Computed values

| Formula | Symmetry | Case | Method | Remark | Result | experiment |
|---|---|---|---|---|---|---|
| ScGe2 | C2/c, no. 15 | silicon-for-germanium substitution (site 2 of 3), 1 in 32 | HISS | - | density of states within about 0.4 eV of the Fermi energy 0.300 states/eV per atom | - |
| Pb3SnSSe3 | Amm2, no. 38 | neutral tin vacancy, 32-atom cell, from the pure elements | PBEsol | - | E_f 1.58 eV | - |
| PbCdSn2Te4 | P2/m, no. 10 | neutral tellurium-on-lead antisite defect, 32-atom cell, from the pure elements | SevenNet-0 (machine-learned potential) | - | E_f 1.09 eV | - |
| K5AuI4(001) | I4/mmm, no. 139 | 17.3 Å film | LDA | - | ionization energy 5.32 eV | - |
| ZrPtSSe3 | Pm, no. 6 | - | MS1 | - | calculated smallest valence-to-conduction band gap at the same k-point 0.838 eV | - |
| CsLiTlBi | R3m, no. 160 | - | PET-MAD-S 1.6 (machine-learned potential) | - | frequency of the lowest Γ-point optical mode (negative values denote imaginary frequencies) 49.42 cm⁻¹ | - |
| BaAu3Ga2 | P6/mmm, no. 191 | indium-for-gold substitution, 1 in 18 | HSEsol | - | density of states within about 0.4 eV of the Fermi energy 0.360 states/eV per atom | - |
| Pb6Sn4S6TeSe3 | Cm, no. 8 | - | HSE06 | doubtful: it includes the strain energy of another functional's geometry | excess enthalpy over a mechanical mixture of R3m Pb3Sn2S3Se2 and R3m Pb3Sn2S3Te2 3.303 meV/atom | - |
| Sc2MnAgC | P4/mmm, no. 123 | neutral silver vacancy, 30-atom cell, from the pure elements | MS0 | not the ground state; doubtful: it includes the strain energy of another functional's geometry | E_f 2.10 eV | - |
| Nb3Au2(110) | I4/mmm, no. 139 | 7.2 Å film | HISS | - | density of states within about 0.2 eV of the Fermi energy 0.549 states/eV per atom | - |
| Ti3FeAl3Si2 | P31m, no. 157 | nickel-for-silicon substitution, 1 in 6 | rMS-RPBEl | - | density of states within about 0.4 eV of the Fermi energy 0.603 states/eV per atom | - |
| PtPd5GeSi2(010) | Amm2, no. 38 | 22.3 Å film | vdW-DF-cx | - | workfunction 4.81 eV | - |
| Sr2Pt3AgSn4 | P-4m2, no. 115 | nickel-for-platinum substitution (4-fold site), 1 in 12 | r2SCAN | - | density of states within about 0.4 eV of the Fermi energy 0.442 states/eV per atom | - |
| Ag2GeS2Se | Cmc21 | (100) surface, 17.7 Å film | N12 | - | calculated bandgap energy 0.98 eV | - |
| SnGe | P63mc | (10-10) surface, 11.2 Å film, hydrogen-capped | r2SCAN | - | ionization energy 4.57 eV | - |
| GeSiC(110) | I41md, no. 109 | 7.1 Å film | PET-MAD-S 1.6 (machine-learned potential) | - | surface energy per unit area 1.72 J/m2 | - |
| BaCuSeF(100) | P4/nmm, no. 129 | 6.2 Å film | vdW-DF2 | - | ionization energy 3.55 eV | BaCuSeF (P4/nmm): ionisation energy 5.17 eV (film, XPS/UPS) |
| Au4AgIn | P2/m, no. 10 | - | PBEsol | - | average volume per atom 17.5 Å^3/atom | - |
| TiS2I2 | P-1, no. 2 | free-standing 2D crystal, 1 layer | vdW-DF-C09 | - | EA 5.04 eV | - |
| Co3Ag2Cu2 | I4mm, no. 107 | - | MACE-MPA-0 (machine-learned potential) | - | frequency of the lowest Γ-point optical mode (negative values denote imaginary frequencies) 63.56 cm⁻¹ | - |
| TiSnPt2Se8 | P3m1 | Sb substituting for Sn, 1 in 4 | OFR2 | - | density of states within about 0.4 eV of the Fermi energy 0.255 states/eV per atom | - |
| SnC6Si | I-4, no. 82 | - | GFN1-xTB (tight binding) | - | bulk modulus K 289 GPa | - |
| Rb2TeO4 | I4/mmm, no. 139 | neutral rubidium vacancy, 35-atom cell | HSE06 | - | calculated largest Eg near the Fermi energy 2.563 eV; calculated energy gap between occupied and unoccupied states 0.000 eV; net spin magnetization integrated over the cell 1 μ_B; highest spin magnetic moment among all atomic sites 0.102 μ_B | - |
| MoMnGaC(11-20) | P-3m1, no. 164 | 5.9 Å film | r2SCAN | - | calculated bandgap energy 0.00 eV | - |
| FeCu4Pd4 | I4/mmm | - | r2SCAN | - | calculated bandgap energy 0.00 eV | - |
| ScPt2In | - | (110)-oriented film, about 7 Å thick | v2-sregTM | - | density of states within about 0.2 eV of the Fermi energy 0.375 states/eV per atom | - |
| B2 FeAl | - | - | r2SCAN+SOC | - | density of states within about 0.4 eV of the Fermi energy 1.029 states/eV per atom; highest spin magnetic moment among all atomic sites 0.868 μ_B; maximum absolute m_orb over all atomic sites 0.047 μ_B | ordered moment 0 μB (for Fe) |
| stannite Cu2ZnGeTe4 | - | hafnium-for-zinc substitution, 1 in 4 | WC | doubtful: it includes the strain energy of another functional's geometry | substitution energy 0.14 eV | - |
| BaMgAl2Si | Imm2, no. 44 | neutral barium vacancy, 25-atom cell, from the pure elements | AM05 | doubtful: it includes the strain energy of another functional's geometry | E_f 3.03 eV | - |
| Pb3Sn2Se5 | Immm | (001) surface, 10.7 Å film | PBEsol | - | workfunction 4.72 eV | - |
| Hg3AsS4Br | P63mc | In substituting for Hg, 1 in 12 | vdW-DF-C09 | doubtful | net spin magnetization integrated over the cell 0.000 μ_B; highest spin magnetic moment among all atomic sites 0.000 μ_B | - |
| Ni6V6O19Cl2 | P1, no. 1 | close pair | r2SCAN | doubtful | closest separation of the Cl atom pair 2.963 Å | - |